DFT results

tetragonal InN2Sc (space group P4/mmm) by DFT (PBE) (remark: without LO-TO splitting) -> highest-frequency Γ mode without LO–TO splitting 496 cm^-1
B2PSb (space group R3m), +3% biaxial strain in the (0001) plane, other dimensions held by DFT (PBEsol) (remark: without LO-TO splitting) -> highest-frequency Γ mode without LO–TO splitting 733 cm^-1
perovskite cesium calcium fluoride by PET-MAD-S 1.6 (machine-learned potential) -> mean atomic volume 18 A^3/atom
trigonal yttrium oxyfluoride, at 10 GPa by DFT (PBE) -> mean atomic volume 13 A^3/atom [measured: YOF (R-3m) at ambient pressure: volume = 13.10 Å³/atom (diffraction)]
CdIrSi3 (space group I4mm) by DFT (PBEsol) -> ρλ product along [001] 17.09 10⁻¹⁶ Ω m²
cubic AlCuRu2 (space group Fm-3m) by optB88-vdW -> density of electronic states g(E) within roughly 0.2 eV on either side of the Fermi level 1.201 states/eV per atom, average v_F 3.592 10⁵ m/s
NiAs-type SnCu (space group P63/mmc), -2.4% biaxial strain in the (0001) plane by DFT (PBEsol) -> mean atomic volume 18 A^3/atom [measured: unstrained SnCu (P63/mmc): volume = 19.33 Å³/atom (diffraction)]
rock salt strontium selenide, under biaxial strain of -1.5% in the (001) plane by DFT (PBEsol) (remark: without LO-TO splitting) -> highest-frequency Γ mode without LO–TO splitting 152 cm^-1 [measured: unstrained SrSe (Fm-3m): zone-centre TO phonon = 141 cm⁻¹]
tetragonal AlNb2Ti (space group P4/mmm) by DFT (PBE) -> calculated E_g 0.0 eV
ScAl2N3 (space group I-4m2) by DFT-LDA -> c33 257.2 GPa, c44 79.65 GPa, Poisson's ratio from the Hill-averaged bulk and shear moduli 0.330, isotropic aggregate V_P 9.082 km s⁻¹, S-wave velocity of the polycrystalline material 4.573 km s⁻¹, Debye temperature Θ_D from the average sound velocity 679.9 K
zinc blende silicon carbide, under uniaxial strain of -1% in the [001] direction by PET-OMAD-S (machine-learned potential) -> orientation-averaged phonon thermal conductivity at 300 K 488.1 W/mK, κ_L perpendicular to c at 300 K 496.1 W/mK, κ_L,c(300 K) 472.2 W/mK, directionally averaged lattice thermal conductivity at 300 K without isotope scattering 570.0 W/mK [measured: unstrained SiC (β (3C), F-43m): thermal conductivity = 490 W/(m K) (single crystal, 300 K); unstrained SiC (β, F-43m): thermal conductivity = 4.9 W/(cm K)]
CsCl-type RuV, +1.8% [001]/[110] shear strain by r2SCAN meta-GGA -> ⟨d_NN⟩ 2.564 Å, shortest Ru nearest-neighbour distance 2.564 Å, maximum first-shell Ru–neighbour separation r_max 2.608 Å
beta-silver iodide (space group P63mc), at 2 GPa by DFT (PBE) -> calculated E_g 1.4 eV [measured: AgI (P63mc) at ambient pressure: band gap = 2.8 eV]
TiMo2 (space group I4/mmm) by DFT (PBEsol) -> ⟨ρλ⟩ (orientational average) 7.448 10⁻¹⁶ Ω m², resistivity–mean free path product in the basal plane 6.001 10⁻¹⁶ Ω m², ρλ product along [001] 14.39 10⁻¹⁶ Ω m², Poisson's ratio from the Hill-averaged bulk and shear moduli 0.305, isotropic aggregate V_P 6.227 km s⁻¹, S-wave velocity of the polycrystalline material 3.299 km s⁻¹
trigonal AgAl3Cu (space group P3m1) by SevenNet-0 (machine-learned potential) -> VRH shear modulus G 8.14 GPa, isotropic Young's modulus in the Voigt–Reuss–Hill (VRH) scheme 23.72 GPa, c11 112.8 GPa, c12 90.20 GPa, c13 79.18 GPa, c33 113.8 GPa
cubic AuTa3 (space group Fm-3m) by PW91 -> mean atomic volume 18 A^3/atom [measured: AuTa3 (Pm-3n): volume = 17.78 Å³/atom (diffraction)]
cubic GaIn3Sb4 (space group P-43m) by DFT-LDA -> min. optical phonon freq. at Γ (imag. as negative) 38.80 cm^-1
zinc blende boron phosphide (space group F-43m) by HSE06 hybrid DFT -> calculated direct band gap 4.374 eV [measured: BP (F-43m): smallest direct gap = 4.25 eV (film, photo- and electroreflectance)]
half-Heusler NiSbY, under uniaxial strain of +3% in the [001] direction by DFT (PBEsol) (remark: without LO-TO splitting) -> highest-frequency Γ mode without LO–TO splitting 201 cm^-1
hcp silver by PBE+D3 -> mean atomic volume 17 A^3/atom [measured: volume = 17.81 Å³/atom (diffraction)]
VNb3N4 (space group P-6m2), on the lattice of VW3N4 by DFT (PBEsol) -> ⟨d_NN⟩ 2.135 Å, mean distance d_avg of the 6 nearest atoms from the Nb site 2.177 Å
ZnCdSe2 (space group Cm) by Stillinger-Weber (force field) -> mixing energy relative to CdSe and ZnSe in the P63mc structure 16.13 meV per atom
delafossite copper gallium oxide by DFT (PBEsol) -> incompressibility 167 GPa [measured: bulk modulus = 202 GPa (delafossite, powder)]
L12 scandium trialuminide, at 5 GPa by PBE+D2 -> min. optical phonon freq. at Γ (imag. as negative) 241.7 cm^-1